We ran r²SCAN on Sr7Al4O12Te (P4/mmm) and found that its shear modulus is 71 GPa and its Young's modulus is 175 GPa.
When CsNaC14Bi6 (P6) is calculated with r2SCAN+rVV10, the shear modulus is 36 GPa and the Young's modulus is 90 GPa.
We ran r²SCAN on CsRu₂As₂ (I4/mmm, no. 139) and found that its shear modulus is 23 GPa and its Young's modulus is 59 GPa.
When Nb₂In₅ (P4/mbm, no. 127) is calculated with r²SCAN, the shear modulus is 62 GPa and the Young's modulus is 154 GPa.
We ran r²SCAN on ThNi (Cmcm, no. 63) and found that its shear modulus is 20 GPa and its Young's modulus is 55 GPa.
We ran r2SCAN+U on FeGa3O6 (P-1) and found that its shear modulus is 70 GPa and its Young's modulus is 184 GPa.
We ran r²SCAN on Li₂MgNb₄O₈ (P2/m, no. 10) and found that its shear modulus is 116 GPa and its Young's modulus is 283 GPa.
We ran r²SCAN on Ta6NbVP8 (Cmm2) and found that its shear modulus is 124 GPa and its Young's modulus is 310 GPa.
We ran r2SCAN+rVV10 on ZnIn₂GeP₄ (I4̄2m, no. 121) and found that its shear modulus is 41 GPa and its Young's modulus is 105 GPa.
We ran r2SCAN+rVV10 on Ta₂FeCoSiSb (Pmn2₁, no. 31) and found that its shear modulus is 112 GPa and its Young's modulus is 284 GPa.
When CuSiO₃ (Pmma, no. 51) is calculated with r2SCAN+U+rVV10, the shear modulus is 32 GPa and the Young's modulus is 82 GPa.
We ran r²SCAN on Ni2GaGe3 (Pn-3m) and found that its shear modulus is 43 GPa and its Young's modulus is 116 GPa.
We ran r²SCAN on Pd3Se4 (Fd-3m) and found that its shear modulus is 16 GPa and its Young's modulus is 46 GPa.
When wurtzite-derived MgGeN₂ is calculated with r2SCAN+rVV10, the shear modulus is 91 GPa and the Young's modulus is 231 GPa.
When Li₆Si₂O₇ (R3̄, no. 148) is calculated with r²SCAN, the shear modulus is 33 GPa and the Young's modulus is 87 GPa.
We ran r2SCAN+U+rVV10 on Co3O4 (C2/m) and found that its shear modulus is 47 GPa and its Young's modulus is 130 GPa. As measured, Co3O4 (Fd-3m) has a shear modulus of 83.7 GPa (polycrystal, 295 K, resonant ultrasound spectroscopy) and a Young's modulus of 219 GPa (polycrystal, 295 K, resonant ultrasound spectroscopy).